* Fe2NiSn in P4/mmm, no. 123: DFT-HSE06 mean atomic volume 14.1 Å³ per atom
* In3Bi3Te5Se in Cm, no. 8: DFT-r2SCAN unit-cell parameter a 7.644 Å, lattice constant b 13.24 Å, c-axis lattice parameter 8.607 Å, density ρ 6.744 g/cc, mean nearest-neighbor separation 3.096 Å, lattice angle β of the conventional cell 107.3 °
* RhNi4 in I4/mmm, no. 139, biaxially strained by -1% in the (001) plane: rVV10 mean atomic volume 11.8 Å³ per atom
* Ba2Sc2O5 in P4/mmm, no. 123: DD-PBE0 computed Eg (direct) 3.442 eV
* Pd2Pt6In in Imm2, +0.75% biaxial strain in the (100) plane: SevenNet-l3i5 (machine-learned potential) strain-induced change in total energy 0.870 meV per atom, mean biaxial stress (tension positive) 1.136 GPa
* Mo2S2SeTe, isolated sheet: DFT-r2SCAN (remark: doubtful) directionally averaged hole effective mass (harmonic mean) 0.638 m0
* Be3CdMg3S7 in R3m: BEEF-vdW computed Eg (direct) 2.464 eV
* NbRuCu4 in F-43m, no. 216: PET-OMat-S (machine-learned potential) B0 184 GPa
* Al4CO4 in Cmc21, no. 36, +1% axial strain in the [100] direction: v2-sregTM lowest photon energy hν with α ≥ 10 μm⁻¹ 5.192 eV, spectral reflectance at 589 nm 9.368 %, refractive index at 589 nm 1.882, extinction coefficient at 589 nm 0.000, refractive index at 193 nm 2.392, extinction coefficient at 193 nm 0.786 [experiment: unstrained Al4CO4 (orthorhombic): refractive index = 1.985 (at 589 nm, least principal value)]
* Ag2HgSiS4 in Pmn21: DFT-HSE06 computed band gap 1.73 eV
* Ag3TaSSe3 in R3m, no. 160, ε_biax = +2% in the (11-20) plane, all other strains zero: PET-OMat-S (machine-learned potential) strain-induced change in total energy 3.510 meV per atom, mean biaxial stress (tension positive) 0.891 GPa
* NbCrF6 in P4/mmm: DFT-PBEsol mean density of states in a window of roughly ±0.2 eV centred on EF 0.759 states/eV per atom, electron spin polarization in an energy window around EF 34.33 %, largest on-site spin moment 2.944 Bohr magnetons
* Te2Se in R3m, -2.4% biaxial strain in the (0001) plane: PBEsol+D3 computed band gap 0.51 eV
* In3GaAs2Sb2 in Pmm2, +1% uniaxial strain along [010]: DFT (LDA) mean atomic volume 29.3 Å³ per atom
* C18H16N2S4 in P-1: rVV10 electron effective mass 1.01 m0
* C14H14Cl2ZnN2O in P-1, no. 2: HSE06+D3 density ρ 1.633 g/cc, mean nearest-neighbor separation 1.233 Å, unit-cell parameter a 7.872 Å, lattice constant b 9.090 Å, c-axis lattice parameter 10.38 Å, average distance from the Zn site to its 5 nearest neighbors 2.285 Å [experiment: a = 7.981, b = 16.462, c = 19.508 Å (single crystal, 293 K, single-crystal X-ray diffraction, on the paper's own axes)]